r2SCAN predicts that InPS4 [I-4] has a hole effective mass (harmonic mean over directions) of 0.874 m₀.
PBEsol gives Sr4RhSbO8 [C2/m, #12] (under uniaxial strain of +2.25% in the [010] direction, other dimensions fixed) a strain energy per atom of 5.316 meV per atom and a uniaxial stress σ (positive in tension) of 5.133 GPa.
PBEsol gives IrCoNi2Si4 [Pm, #6] (biaxial ε_∥ = -3%, (001) plane) a longest Si–neighbour distance in the first coordination sphere of 2.599 angstrom and an ε_zz (z normal to the (001) plane) of 3.024 %.
PBEsol gives Cu2InAlSe4 [I-4, #82] (under uniaxial strain of +3% in the [100] direction, other dimensions fixed) (remark: doubtful: the gap is so narrow that the bands may be inverted) an effective mass of electrons of 0.05 m₀.
r2SCAN gives Rb2PtS2 [Immm, #71] (remark: doubtful) a hole effective mass (harmonic mean over directions) of 1.467 m₀.
PBE+D3(BJ) gives ordered AlP0.5Sb0.5 [R3m, #160] (pressurized to 4 GPa) a calculated bandgap energy of 0.3 eV.
r2SCAN gives ordered W0.5Mo0.5 [Ama2, #40] (biaxial ε_∥ = +1.6%, (010) plane) a lattice constant a of 5.142 angstrom, a lattice constant b of 7.027 angstrom, a c lattice constant of 7.243 angstrom, a density ρ of 14.20 g/cm3, a ⟨d_NN⟩ of 2.598 angstrom and a shortest W–neighbor distance in the first coordination shell of 2.520 angstrom.
PBE predicts that Hf2ZrTiO8 [Cm] (-2% biaxial strain in the (010) plane) has an effective mass of electrons of 0.95 m₀.
MACE-MPA-0 (machine-learned potential) predicts that ordered ZnSe0.5Te0.5 [P3m1, #156] has a volume per atom of 27 Å³ per atom.
HSE06@PBE predicts that GeHfO4 [P63mc] has a calculated smallest direct gap of 6.260 eV.
PBE gives LiBiHf2O6 [C2/m, #12] (biaxial ε_∥ = +1.6%, (001) plane) an effective mass of electrons of 1.59 m₀.
PBE gives Ba3HfTi2O9 [Pmm2, #25] an effective mass of electrons of 0.82 m₀.
r2SCAN gives palladium diarsenide [Pa-3, #205] a lowest q = 0 optical phonon frequency ν_opt (minus sign if imaginary) of 98.81 cm-1.
Tersoff (force field) predicts that Si3C [P-4m2, #115] (biaxial ε_∥ = +2.4%, (001) plane) has a lowest q = 0 optical phonon frequency ν_opt (minus sign if imaginary) of 332.4 cm-1.
rev-vdW-DF2 predicts that ZrSSe [P-3m1, #164] (pressurized to 2 GPa) has a lattice constant a of 3.668 angstrom, a c lattice constant of 11.60 angstrom, a density ρ of 4.969 g/cm3, a ⟨d_NN⟩ of 2.618 angstrom and a mean distance d_avg of the 6 nearest atoms from the Zr site of 2.618 angstrom.
rigid-ion Morse (force field) gives kyanite (Al2SiO5) (pressurized to 1.5 GPa) a volume per atom of 9 Å³ per atom. Measurements on Al2SiO5 (P-1) at ambient pressure find a volume of 9.17 Å³/atom (diffraction).